DFT results

DFT (LDA) gives wurtzite SiC (wurtzite starting geometry) a VRH shear modulus G of 189.7 GPa, an E_Hill of 445.8 GPa, a stiffness matrix element C11 of 517.6 GPa, a stiffness matrix element C12 of 113.7 GPa and a stiffness matrix element C13 of 58.14 GPa. Experiment gives SiC (phase not stated) a shear modulus of 181 GPa (ceramic, 99.99% purity) and a Young's modulus of 470 GPa (platelets). PET-OMat-S+D3(BJ) (machine-learned potential) predicts that WMoSSe3 (Cm) has a VRH shear modulus G of 36.07 GPa, an E_Hill of 89.10 GPa and a ν (Hill average) of 0.235. r2SCAN+rVV10 gives Sc3AlN4 (Pmmm) a VRH shear modulus G of 170.3 GPa, an E_Hill of 408.2 GPa, a ν (Hill average) of 0.198, an isotropic aggregate VP of 10.31 km s⁻¹ and an isotropic aggregate VS of 6.324 km s⁻¹. DFT-PBEsol predicts that cubic PbHfO3 (Pm-3m) has a VRH shear modulus G of 90.86 GPa, an E_Hill of 233.3 GPa, a stiffness matrix element C11 of 359.1 GPa, a stiffness matrix element C12 of 90.18 GPa and a stiffness matrix element C44 of 69.56 GPa. PET-OMat-S (machine-learned potential) gives Ag3SbTe4 (Pm-3m) a VRH shear modulus G of 14.96 GPa, an E_Hill of 41.19 GPa, a stiffness matrix element C11 of 104.8 GPa, a stiffness matrix element C12 of 31.15 GPa and a stiffness matrix element C44 of 7.33 GPa. PET-MAD-S 1.6 (machine-learned potential) predicts that Ge3SSeTe (Cm) has a VRH shear modulus G of 19.03 GPa, an E_Hill of 46.47 GPa, a ν (Hill average) of 0.221, an isotropic aggregate VP of 3.213 km s⁻¹, an isotropic aggregate VS of 1.923 km s⁻¹ and a Debye temperature (elastic) of 218.0 K. EAM (force field) predicts that FePd3 (Pmmm) has a VRH shear modulus G of 55.49 GPa, an E_Hill of 152.0 GPa, a ν (Hill average) of 0.370, an isotropic aggregate VP of 4.917 km s⁻¹, an isotropic aggregate VS of 2.234 km s⁻¹ and a Debye temperature (elastic) of 311.1 K. SevenNet-l3i5 (machine-learned potential) predicts that YP (Fm-3m) has a VRH shear modulus G of 48.77 GPa, an E_Hill of 124.8 GPa, a stiffness matrix element C11 of 180.8 GPa, a stiffness matrix element C12 of 50.72 GPa and a stiffness matrix element C44 of 40.16 GPa. SevenNet-l3i5+D3(BJ) (machine-learned potential) gives ZnO (F-43m) a VRH shear modulus G of 37.12 GPa, an E_Hill of 102.5 GPa and a relative energy vs. the wurtzite polymorph of 4.77 meV/atom. As measured, ZnO (P63mc) has a shear modulus of 45.5 GPa (single crystal, 298 K). As measured, ZnO (wurtzite, P63mc) has a Young's modulus of 126 GPa (single crystal, average computed from measured stiffnesses). EAM (force field) predicts that Fe2CoPd intermetallic (P4/mmm, No. 123) has a VRH shear modulus G of 38.39 GPa, an E_Hill of 106.5 GPa, a stiffness matrix element C11 of 223.8 GPa, a stiffness matrix element C12 of 127.2 GPa, a stiffness matrix element C13 of 158.8 GPa and a stiffness matrix element C33 of 152.0 GPa. MACE-MPA-0 (machine-learned potential) predicts that WSiC2 (R3m) has a VRH shear modulus G of 87.21 GPa, an E_Hill of 224.5 GPa, a stiffness matrix element C11 of 317.1 GPa, a stiffness matrix element C12 of 85.48 GPa, a stiffness matrix element C13 of 123.4 GPa and a stiffness matrix element C33 of 282.2 GPa. rev-vdW-DF2 predicts that cubic SrZrO3 (Pm-3m, No. 221) has a VRH shear modulus G of 94.92 GPa, an E_Hill of 237.5 GPa, a stiffness matrix element C11 of 330.6 GPa, a stiffness matrix element C12 of 73.23 GPa and a stiffness matrix element C44 of 77.30 GPa. Experimentally, SrZrO3 (perovskite, Pnma) has a Young's modulus of 169.5 GPa (ceramic, pressureless sintered, nanoindentation). rigid-ion Morse (force field) gives ordered Mg2Ge0.5Si0.5O4 (F-43m, No. 216) a VRH shear modulus G of 89.31 GPa, an E_Hill of 228.9 GPa, a stiffness matrix element C11 of 272.3 GPa, a stiffness matrix element C12 of 125.4 GPa, a stiffness matrix element C44 of 101.8 GPa and a ν (Hill average) of 0.281. MACE-MPA-0 (machine-learned potential) gives Fe (Im-3m, No. 229) (Fmmm symmetry prior to relaxation) a VRH shear modulus G of 98.90 GPa, an E_Hill of 255.5 GPa, a stiffness matrix element C11 of 292.3 GPa, a stiffness matrix element C12 of 160.6 GPa, a stiffness matrix element C44 of 129.8 GPa and an energy relative to the body-centred cubic (bcc) structure of 0.00 meV/atom. In experiments on Fe (Im-3m), the shear modulus is 81.4 GPa (293 K), the Young's modulus is 200 GPa (bcc, average), the C11 is 230 GPa (α, single crystal, 298 K), the C12 is 141 GPa (α, single crystal) and the C44 is 116 GPa (α, 298 K). DFT (LDA) gives ordered Mg0.75Zn0.25O (Pm-3m, No. 221) a VRH shear modulus G of 126.0 GPa, an E_Hill of 305.4 GPa, a stiffness matrix element C11 of 329.6 GPa, a stiffness matrix element C12 of 99.54 GPa and a stiffness matrix element C44 of 134.0 GPa. MACE-MPA-0 (machine-learned potential) gives Nb4WSi (P4/mcc) a VRH shear modulus G of 53.70 GPa, an E_Hill of 146.0 GPa, a stiffness matrix element C11 of 225.1 GPa, a stiffness matrix element C12 of 131.4 GPa, a stiffness matrix element C13 of 156.2 GPa and a stiffness matrix element C33 of 221.1 GPa. MACE-MPA-0+D3(BJ) (machine-learned potential) gives ordered Mg0.5Zn0.5O (R-3m, No. 166) a VRH shear modulus G of 84.61 GPa, an E_Hill of 217.6 GPa and an E − E(Pmn21) of -15.33 meV/atom. PET-OMat-S (machine-learned potential) predicts that hafnium tantalum niobium carbide (HfTaNbC3) (P-3m1, No. 164) (P-3m1 configuration, 33% heteroatomic pairs) has a VRH shear modulus G of 180.4 GPa, an E_Hill of 443.6 GPa, a maximum zone-centre vibrational frequency of the computational cell of 680.4 cm-1, a ΔE vs. P3m1 order of 3.817 meV/atom, a ν (Hill average) of 0.229 and an isotropic aggregate VP of 6.665 km s⁻¹. MACE-MPA-0 (machine-learned potential) gives lithium tantalum osmium oxide (Li2TaOsO6) (R3, No. 146) a VRH shear modulus G of 73.99 GPa, an E_Hill of 184.7 GPa, a stiffness matrix element C11 of 214.7 GPa, a stiffness matrix element C12 of 54.56 GPa, a stiffness matrix element C13 of 90.28 GPa and a stiffness matrix element C33 of 200.2 GPa. DFT-PBEsol predicts that scandium yttrium aluminum nitride (Sc2YAlN4) (P4/mmm, No. 123) has a VRH shear modulus G of 144.0 GPa, an E_Hill of 345.8 GPa, a stiffness matrix element C11 of 376.4 GPa, a stiffness matrix element C12 of 73.84 GPa, a stiffness matrix element C13 of 110.1 GPa and a stiffness matrix element C33 of 398.3 GPa. PET-OMat-S (machine-learned potential) predicts that TaVCN (P4/mmm, No. 123) has a VRH shear modulus G of 169.6 GPa, an E_Hill of 424.1 GPa, a stiffness matrix element C11 of 471.2 GPa, a stiffness matrix element C12 of 225.4 GPa, a stiffness matrix element C13 of 121.2 GPa and a stiffness matrix element C33 of 673.1 GPa. SevenNet-l3i5 (machine-learned potential) predicts that Ir3Si (Pm-3m) has a VRH shear modulus G of 92.03 GPa, an E_Hill of 253.6 GPa, a stiffness matrix element C11 of 437.6 GPa, a stiffness matrix element C12 of 299.6 GPa, a stiffness matrix element C44 of 111.6 GPa and a ν (Hill average) of 0.378. MACE-MPA-0 (machine-learned potential) gives Ti2N2O (Cmc21, No. 36) a VRH shear modulus G of 25.72 GPa, an E_Hill of 68.72 GPa, a ν (Hill average) of 0.336, an isotropic aggregate VP of 6.147 km s⁻¹, an isotropic aggregate VS of 3.057 km s⁻¹ and a Debye temperature (elastic) of 398.3 K. DFT-PBEsol gives zinc blende InP (F-43m, No. 216) a VRH shear modulus G of 32.69 GPa, an E_Hill of 84.45 GPa, a stiffness matrix element C11 of 95.83 GPa, a stiffness matrix element C12 of 53.51 GPa and a stiffness matrix element C44 of 43.75 GPa. Experimentally, it has a shear modulus of 36.5 GPa (zincblende, isotropic polycrystal average), a Young's modulus of 93.8 GPa (zincblende, isotropic polycrystal average), a C11 of 101 GPa, a C12 of 57.6 GPa (cubic ZnS structure) and a C44 of 46 GPa.